First-principles data

rhombohedral TaTi2C2Sb2 (R-3m, #166); r2SCAN; shear modulus 24.8 GPa; Young's modulus (Y) 65.1 GPa
orthorhombic Nb2O5 (Pmmn, #59); rev-vdW-DF2; cell volume per atom 14.1 A^3/atom [measured: Nb2O5 (C2/c): volume = 11.91 Å³/atom (diffraction)]
cubic Sn4Co3Sc9 (Pm-3m, #221); r2SCAN; magnetic moment 0.06 μB/atom
beta-MnO2 (P42/mnm); r²SCAN+rVV10; cell volume per atom 9.1 A^3/atom [measured: volume = 9.26 Å³/atom (diffraction)]
monoclinic ScCs3Te3 (C2/m, #12); r²SCAN+rVV10; average surface energy of the equilibrium crystal shape 0.23 J/m²; dominant facet family's share of the equilibrium crystal shape (ECS) area 44 %; flatness of the Wulff construction 1.34; elongation of the Wulff polyhedron 1.31; particle sphericity from the Wulff construction 0.88; energy of formation for a particle 5 nanometres in size -1.301 eV/atom
W26C27 (Amm2); r2SCAN; cell volume per atom 10.6 A^3/atom
tetragonal CuTiSi (P4/nmm, #129); LDA; bulk modulus B 172 GPa
trigonal AlBiTeO6 (P312, #149); DD-RSH-CAM with spin-orbit coupling; calculated Eg^dir − Eg (DD-RSH-CAM) 0.04 eV